Computed values

## F5K2MoO (I4mm)
HSE06 hybrid DFT results
largest on-site spin moment: 0.531 μB

## FeLaO6Sr2 (Fm-3m), constrained to the Ba2LaFeO6 lattice
SCAN results
largest on-site spin moment: 2.642 μB

## FeC2N2S2 (P-1)
HSE06 hybrid DFT results
largest on-site spin moment: 1.816 μB
experiment: FeC2N2S2 (C2/m): ordered moment 4.95 μB (for Fe, 10 K, neutron powder diffraction)

## PRhF6 (R-3)
PBEsol+SOC results
largest on-site spin moment: 1.778 μB
maximum absolute local orbital moment: 0.391 μB

## CsLiMnTe2 (I-4m2), +1.6% biaxial (001) strain at constant perpendicular cell length
HSE06 hybrid DFT results
remark: not the ground state
largest on-site spin moment: 4.663 μB
energy relative to the unstrained structure: 2.578 meV/atom
average in-plane stress (tensile positive): 0.746 GPa

## K3LaTb2S6 (C2/m)
r2SCAN meta-GGA results
largest on-site spin moment: 5.944 μB
formation energy referenced to the R-3m phases of KTbS2 and KLaS2: 5.884 meV/atom

## F5Fr2Rh (P4/mmm), (001) biaxial strain, ε = -3%
r2SCAN meta-GGA results
largest on-site spin moment: 0.000 μB
energy relative to the unstrained structure: 5.685 meV/atom
average in-plane stress (tensile positive): -1.371 GPa

## SrVZnF6 (P312)
HSE06 hybrid DFT results
largest on-site spin moment: 2.450 μB

## CdI2-type MnO2
BEEF-vdW results
largest on-site spin moment: 2.895 μB
experiment: MnO2 (rutile, P42/mnm): ordered moment 2.34 μB (for Mn, neutron scattering)

## wolframite-type NiMoO4 (P2/c), -3% biaxial strain in the (001) plane
PBEsol+SOC results
remark: not the ground state
largest on-site spin moment: 1.483 μB
maximum absolute local orbital moment: 0.146 μB
experiment: unstrained NiMoO4 (C2/m): ordered moment 1.62 μB (for Ni, 1.5 K, neutron powder diffraction)

## CaF6InV (P312)
PBEsol+SOC results
largest on-site spin moment: 1.851 μB
maximum absolute local orbital moment: 0.192 μB

## Mn2FeC6As6 (P-31m)
GGA-PBEsol results
largest on-site spin moment: 3.909 μB

## Cd2I6Mn (P-31m)
r²SCAN+rVV10 results
largest on-site spin moment: 4.638 μB

## MnCr2SnO6 (R3)
HISS results
largest on-site spin moment: 4.374 μB

## AgCr4NiTe8 (F-43m)
HSE12 results
remark: doubtful
largest on-site spin moment: 3.317 μB

## O4SnV (Cmmm)
PBEsol+SOC results
largest on-site spin moment: 0.998 μB
maximum absolute local orbital moment: 0.031 μB